Experiment gives bulk RuSi (P213) a band gap of 0.31 eV (activated resistivity). At the r²SCAN+D3(BJ)-ATM level, the (001) surface plane of FeSi-type RuSi (21.3 Å slab) shows a computed band gap E_g of 0.0 eV.
According to GLLB-SC, ordered ZnSn0.5Si0.25Ge0.25N2 (P1) has a computed band gap E_g of 2.3 eV.
According to TASK, Sc2AsPO8 (I-4m2) has a computed band gap E_g of 5.5 eV.
When bulk CrSi2 (P6222) is measured, the band gap is 0.34 eV (300 K, bulk sample). At the GGA-PBEsol level, the (110) surface of CrSi2 (I4/mmm) (4.3 Å film) (remark: doubtful) shows a computed band gap E_g of 0.0 eV.
At the GGA-PBEsol level, the (010) surface plane of ordered CsO3Br0.5Cl0.5 (Cm) (9.6 Å slab) shows a computed band gap E_g of 4.3 eV.
At the SCAN level, WVO4 (Pmn21) shows a computed band gap E_g of 0.0 eV.
According to GGA-PBE, a sheet of BiNbC2 (R3m) (4 layers) has a computed band gap E_g of 0.0 eV.
At the HSE06@PBE level, ordered K1.5Rb0.5FCl (Pm) shows a computed band gap E_g of 6.5 eV.
As measured, bulk RbCl (Fm-3m) has a band gap of 8.3 eV. At the GGA-PBE level, the (001) surface plane of rock-salt RbCl (Fm-3m) (19.6 Å slab) shows a computed band gap E_g of 4.9 eV.
Measurements on In0.25Ga0.75N (alloy, wurtzite, P63mc) find a band gap of 2.71 eV (film, spectroscopic ellipsometry). According to HSE06@PBE, ordered In0.25Ga0.75N (Pm) has a computed band gap E_g of 1.9 eV.
At the SCAN level, AlB3N2As2 (Imm2) shows a computed band gap E_g of 0.3 eV.
In experiments on bulk CdS (sphalerite, F-43m), the band gap is 2.42 eV (298 K). According to HSE06@PBE, the (110) surface plane of hawleyite (CdS) (8.4 Å slab) has a computed band gap E_g of 2.5 eV.
According to GGA-PBEsol, Ba4SrCdO6 (Pmmm) has a computed band gap E_g of 1.8 eV.
When bulk Si (diamond cubic, Fd-3m) is measured, the band gap is 1.1 eV. According to HSE, the (001) surface plane of diamond cubic Si (Fd-3m) (H-capped slab of thickness 10.9 Å) has a computed band gap E_g of 1.9 eV.
According to PBE0@PBE, the (010) surface plane of alpha-HAlO2 (5.7 Å slab) has a computed band gap E_g of 6.9 eV.
According to GGA-PBEsol, the (100) surface plane of PtNiSi2 (Pmn21) (10.5 Å slab) has a computed band gap E_g of 0.0 eV.
According to HSE, the (11-20) surface plane of Ca4Sb2Se (P-6m2) (5.0 Å slab) has a computed band gap E_g of 1.2 eV.
At the GGA-PBEsol level, the (101) surface plane of Ba2Mg (I4/mcm) (5.6 Å slab) shows a computed band gap E_g of 0.0 eV.
According to HSE06@PBE, a (0001) film of LiNbO3 (about 9 Å thick, with H for the outermost Li) has a computed band gap E_g of 5.3 eV.
In the lab, GaP (F-43m) shows a band gap of 2.25 eV (p-type). According to PBE+D3(BJ), the (110) surface plane of zinc-blende GaP (F-43m) (9.6 Å slab) has a computed band gap E_g of 1.0 eV.
According to r²SCAN, the (110) surface plane of B2 IrGa (6.5 Å slab) has a computed band gap E_g of 0.0 eV.
At the r²SCAN level, the (11-20) surface plane of RuNi (R-3m) (7.8 Å slab) shows a computed band gap E_g of 0.0 eV.
In the lab, SnSe2 (P-3m1) shows a band gap of 1.03 eV (n-type). According to HSE06@PBE, an isolated sheet of 1T-SnSe2 (P-3m1) (2 layers thick) has a computed band gap E_g of 1.2 eV.
Experiment gives bulk Y2C (R-3m) a band gap of 0 eV (metallic, no gap). At the LDA level, the (11-20) surface of Y2C electride (R-3m) (9.0 Å film) shows a computed band gap E_g of 0.0 eV.
According to HSE, the (11-20) surface of CdZnTe2 (P3m1) (4.4 Å film) has a computed band gap E_g of 3.3 eV.
According to HSE06@PBE, the (100) surface plane of Cd2HgSSe2 (Imm2) (6.4 Å slab) has a computed band gap E_g of 2.0 eV.
At the GGA-PBEsol level, the (100) surface plane of δ′-Ti2N (8.2 Å slab) shows a computed band gap E_g of 0.0 eV.
According to GGA-PBEsol, the (010) surface plane of FeNiB2 (Pmc21) (3.9 Å slab) has a computed band gap E_g of 0.0 eV.
According to GGA-PBE, HgPb2SnS4 (P2/m) has a computed band gap E_g of 0.0 eV.
At the r²SCAN level, Sn3PtSe8 (R-3m) shows a computed band gap E_g of 0.6 eV.
Experiment gives WTe2 (1T' monolayer, Pmn21) a band gap of 0.06 eV (monolayer, film, ARPES). According to GGA-PBE, an isolated sheet of 2H-WTe2 (4 layers thick) has a computed band gap E_g of 0.9 eV.
At the optB88-vdW level, VSe2 (P-3m1) shows a computed band gap E_g of 0.0 eV.